Calculated properties

Bi2 La1 (space group Cmmm) by PBE+D3(BJ) => V/N 31.6 Å³ per atom
Ca2 Nb1 O6 Ti1 (space group P4/mmm), on the lattice of Sr2TiNbO6 by LAK => theoretical VBM–CBM gap 0.00 eV
ScAl2B5P8 (space group Cm) by r²SCAN => electron band mass 0.35 m_e
Fe1 Ni1 (space group P-6m2) by PET-OMat-S (machine-learned potential) => V/N 11.2 Å³ per atom; vs lab value: Fe1 Ni1 (P4/mmm): volume 11.49 Å³/atom (diffraction)
Al1 Fe1 La2 O6 (space group P4/mmm) by LAK (remark: doubtful) => total magnetic moment per atom 0.26 μ_B/atom
Ag1 Al1 (space group R-3m), +1.6% uniaxial strain along [0001] by SevenNet-0 (machine-learned potential) => V/N 17.0 Å³ per atom
Nb1 O5 Ta1 (space group Pm), -1% uniaxial strain along [001] by LDA => theoretical direct band gap 2.723 eV
ordered Sc0.6Al0.4N (space group R-3m), -1% uniaxial strain along [0001] by PBEsol => V/N 10.0 Å³ per atom
ordered Mo0.25W0.75Se2, sheet, on the lattice of MoW3S8 by HSEsol => CBM depth below vacuum 3.53 eV
Pb4 Pt1 Rh1 (space group Cmme), +1% uniaxial strain along [100] by MACE-MPA-0 (machine-learned potential) => ΔE vs. the undeformed cell 0.588 meV/atom, stress along the uniaxial loading direction (positive for tension) 0.788 GPa
HfZrCN (space group R3m) by PET-OMAD-S (machine-learned potential) => formation enthalpy -1.54 eV atom⁻¹
ordered InGa0.5Al0.5Se3 (space group R3) by PBE => ρ 5.519 g/cm3, mean nearest-neighbour (NN) spacing 2.581 Å, unit cell dimension a 6.772 Å, length of lattice vector c 18.19 Å, mean bond length between the Se site and its 4 nearest neighbours 2.716 Å
VSiC2 (space group P63mc), -2.25% uniaxial strain along [1-100] by LDA => DOS within ~0.2 eV of EF 0.516 states/eV per atom
Cu1 Sn1 (space group P4/mmm) by PBE => V/N 19.1 Å³ per atom; vs lab value: Cu1 Sn1 (P63/mmc): volume 19.33 Å³/atom (diffraction)
1T-vanadium ditelluride (space group P-3m1) by LDA => formation enthalpy -0.32 eV atom⁻¹
ordered Sc0.6In0.4N (space group R-3m) by r²SCAN => electron band mass 0.64 m_e
Sc2InAlN4 (space group Pmmm), -1.5% biaxial strain in the (001) plane by r2SCAN0 => theoretical VBM–CBM gap 2.98 eV
As1 B1 Ga1 P1 (space group R3m) by MACE-MPA-0 (machine-learned potential) => elastic constant C44 39.17 GPa, ν (Hill average) 0.273, estimated Vickers hardness (empirical correlation) 7.236 GPa, polycrystalline longitudinal sound velocity 5.838 km s⁻¹, transverse wave speed cT in a polycrystalline solid 3.264 km s⁻¹, θD from elastic constants 419.0 K
Mg2CdHg2Te5 (space group I-4m2) by LDA => bulk modulus 43 GPa
C1 Ge1 Sn6 (space group Cm) by PET-OMat-S (machine-learned potential) => lowest ω_opt(Γ) (< 0 if imaginary) 23.76 cm-1
ordered Hf0.5Zr0.5SiSe4 (space group Pmm2), at 7.5 GPa by LAK => DOS within ~0.4 eV of EF 0.188 states/eV per atom
Hf2 N5 Ta3 (space group Amm2) by MACE-MPA-0 (machine-learned potential) => G_VRH 148.7 GPa, E_Hill 389.4 GPa, ν (Hill average) 0.309, polycrystalline longitudinal sound velocity 6.124 km s⁻¹, transverse wave speed cT in a polycrystalline solid 3.217 km s⁻¹, θD from elastic constants 478.6 K
HfGa (space group P-6m2) by PBEsol => V/N 18.7 Å³ per atom; vs lab value: HfGa (Pbcm): volume 18.35 Å³/atom (diffraction)
Co3 In1 O6 (space group R3) by WC => hole effective mass (harmonic mean over directions) 3.889 m_e